Simulation summary

WZrSeTe3 in P3m1, ε_[1-100] = -1.5%, uniaxial; rev-vdW-DF2; unit-cell parameter a: 3.620 angstrom; length of lattice vector c: 13.81 angstrom; mass per unit volume: 7.725 g cm⁻³; ⟨d_NN⟩: 2.744 angstrom; shortest Te–neighbor distance in the first coordination shell: 2.747 angstrom; longest Te bond length in the first coordination shell: 2.931 angstrom
YLuO3 in R32; DFT-PBE; unit-cell parameter a: 5.746 angstrom; length of lattice vector c: 15.11 angstrom; mass per unit volume: 7.194 g cm⁻³; ⟨d_NN⟩: 2.224 angstrom; shortest O–neighbor distance in the first coordination shell: 2.214 angstrom; longest O bond length in the first coordination shell: 2.368 angstrom
ordered CsSnCl1.5Br1.5 in Pmm2, +1.2% (001) biaxial strain; DFT-r2SCAN; unit-cell parameter a: 5.771 angstrom; cell length b: 8.241 angstrom; length of lattice vector c: 8.024 angstrom; mass per unit volume: 3.695 g cm⁻³; ⟨d_NN⟩: 2.955 angstrom; shortest Br–neighbor distance in the first coordination shell: 2.778 angstrom
SnSi6C7 in R3m; DFT-PBE; unit-cell parameter a: 3.165 angstrom; length of lattice vector c: 54.62 angstrom; mass per unit volume: 3.902 g cm⁻³; ⟨d_NN⟩: 1.905 angstrom
HgZnSSe in P3m1; DFT-PBEsol; unit-cell parameter a: 4.045 angstrom; length of lattice vector c: 13.48 angstrom; mass per unit volume: 6.556 g cm⁻³; ⟨d_NN⟩: 2.446 angstrom
ScGeSbTe4 in Cmme, +0.8% (001) biaxial strain; DFT-PBE; unit-cell parameter a: 8.530 angstrom; cell length b: 11.93 angstrom; length of lattice vector c: 8.539 angstrom; mass per unit volume: 5.733 g cm⁻³; ⟨d_NN⟩: 2.983 angstrom; shortest Sc–neighbor distance in the first coordination shell: 2.981 angstrom
Mg2PbSn2S5 in I4/mmm, +1% biaxial strain in the (001) plane; DFT-PBE; unit-cell parameter a: 4.098 angstrom; length of lattice vector c: 27.92 angstrom; mass per unit volume: 4.628 g cm⁻³; ⟨d_NN⟩: 2.636 angstrom; shortest Mg–neighbor distance in the first coordination shell: 2.496 angstrom; longest Mg bond length in the first coordination shell: 2.899 angstrom
LaLuO3 in P21/m, +2.4% (100) biaxial strain; DFT-PBEsol; unit-cell parameter a: 5.645 angstrom; cell length b: 3.818 angstrom; length of lattice vector c: 6.724 angstrom; mass per unit volume: 8.294 g cm⁻³; ⟨d_NN⟩: 2.255 angstrom; shortest O–neighbor distance in the first coordination shell: 2.196 angstrom
La4AgCrO8 in Cmmm; PBE+U; unit-cell parameter a: 5.698 angstrom; cell length b: 12.42 angstrom; length of lattice vector c: 5.944 angstrom
ordered Ge0.5Si0.5O2 in P63, 9 GPa; DFT-PBE; unit-cell parameter a: 4.785 angstrom; length of lattice vector c: 8.821 angstrom; mass per unit volume: 3.127 g cm⁻³; ⟨d_NN⟩: 1.625 angstrom; shortest O–neighbor distance in the first coordination shell: 1.589 angstrom; longest O bond length in the first coordination shell: 1.737 angstrom
ordered W0.25Mo0.75S2 in P-6m2; PBE+D3(BJ); unit-cell parameter a: 3.151 angstrom; length of lattice vector c: 24.21 angstrom; mass per unit volume: 5.811 g cm⁻³; ⟨d_NN⟩: 2.402 angstrom; shortest Mo–neighbor distance in the first coordination shell: 2.400 angstrom; longest Mo bond length in the first coordination shell: 2.400 angstrom
rhombohedral BaTiO3; DFT-PBEsol; unit-cell parameter a: 5.658 angstrom; length of lattice vector c: 6.956 angstrom; mass per unit volume: 6.025 g cm⁻³; ⟨d_NN⟩: 2.061 angstrom; vs experiment: a = 5.654, c = 6.954 Å (diffraction); BaTiO3 (perovskite, P4mm): density 6.02 g/cm³
TiRuCo2Si8 in P2/m, 4 GPa; DFT-r2SCAN; unit-cell parameter a: 6.146 angstrom; cell length b: 3.686 angstrom; length of lattice vector c: 7.530 angstrom; mass per unit volume: 4.956 g cm⁻³; ⟨d_NN⟩: 2.297 angstrom
NaEuHf2F11 in I4/m; PBE+U; unit-cell parameter a: 8.168 angstrom; length of lattice vector c: 11.68 angstrom
In2AlPAs2 in Cm, ε_[010] = -0.8%, uniaxial; DFT (LDA); unit-cell parameter a: 13.62 angstrom; cell length b: 4.086 angstrom; length of lattice vector c: 5.837 angstrom; mass per unit volume: 4.946 g cm⁻³; ⟨d_NN⟩: 2.435 angstrom; shortest Al–neighbor distance in the first coordination shell: 2.344 angstrom
Ta4NbWCN5 in Pm, ε_[010] = +0.75%, uniaxial; DFT-PBE; unit-cell parameter a: 5.204 angstrom; cell length b: 2.935 angstrom; length of lattice vector c: 9.110 angstrom; mass per unit volume: 12.92 g cm⁻³; ⟨d_NN⟩: 2.078 angstrom; shortest W–neighbor distance in the first coordination shell: 2.012 angstrom